Calculated properties

| compound | space group | case | functional | remark | average volume per atom [A^3/atom] | lab value |
|---|---|---|---|---|---|---|
| Al2BAs3 | P3m1 | - | PBEsol+D3(BJ) | - | 19.3 | - |
| chromium metal | Im-3m | at 8 gigapascals | PBE | - | 11.2 | Cr (Im-3m) at ambient pressure: volume 11.99 Å³/atom (diffraction) |
| cubic boron arsenide | - | (001)-plane biaxial strain: +2.25% | GFN1-xTB (tight binding) | - | 13.5 | unstrained BAs (F-43m): volume 13.63 Å³/atom (diffraction) |
| Mg₂CaAs₂ | P-3m1 | - | r²SCAN | - | 23.4 | volume 23.26 Å³/atom (diffraction) |
| titanium orthosilicate | F-43m | - | PBEsol | - | 20.6 | - |
| β-Zn₂BaP₂ | - | - | LDA | - | 19.8 | volume 21.37 Å³/atom (diffraction) |
| wulfenite (lead(II) molybdate) | - | - | LDA | - | 14.0 | volume 14.88 Å³/atom (diffraction) |
| rocksalt silicon carbide | Fm-3m | - | PBEsol | - | 8.2 | SiC (R3m): volume 10.33 Å³/atom (diffraction) |
| zincblende zinc(II) selenide | - | (111)-plane biaxial strain: +1% | PET-OMat-S+D3(BJ) (machine-learned potential) | - | 23.0 | unstrained ZnSe (F-43m): volume 22.76 Å³/atom (diffraction) |
| Zn₄Te₃Se | P-43m | - | LDA | - | 25.6 | - |
| B₂AsN | P-4m2 | - | PBEsol | - | 9.4 | - |
| Mo₂Ti₄CN | P-3m1 | - | SevenNet-0 (machine-learned potential) | doubtful: it relaxed to a cell whose proportions differ from the given one's by over 8% | 13.5 | - |
| Zn₂SrSb₂ | P-3m1 | - | PBE | - | 27.8 | volume 27.06 Å³/atom (diffraction) |
| RbNa3Br4 | Pm-3m | - | LDA | - | 28.6 | - |
| zincblende gallium(III) phosphide | F-43m | - | r2SCAN+D4 | - | 20.0 | volume 20.24 Å³/atom (diffraction) |
| rhombohedral barium titanium oxide | - | - | PBEsol | - | 12.7 | volume 12.84 Å³/atom (diffraction) |
| Al₃GaSb₂As₂ | P-4m2 | - | PBEsol | - | 25.8 | - |
| LaRuSi3 | I4mm | - | LDA | - | 17.5 | - |
| fcc metallic lithium | - | - | rVV10 | - | 19.6 | volume 21.35 Å³/atom (diffraction) |
| K2CaC2O6 | R-3m | - | MACE-MPA-0 (machine-learned potential) | - | 14.6 | volume 13.76 Å³/atom (diffraction) |
| CsCl-type TlCa | - | - | r²SCAN | - | 28.7 | volume 28.47 Å³/atom (diffraction) |
| NbHfC₂ | R-3m | - | SevenNet-0 (machine-learned potential) | - | 11.9 | - |
| B₂AsSb | R3m | uniaxially strained by -1.5% along [0001] | PBEsol | - | 15.6 | - |
| fluorite-type strontium fluoride | - | (001)-plane biaxial strain: -0.8% | PBE+D3(BJ) | - | 16.2 | unstrained SrF2 (Fm-3m): volume 15.54 Å³/atom (diffraction) |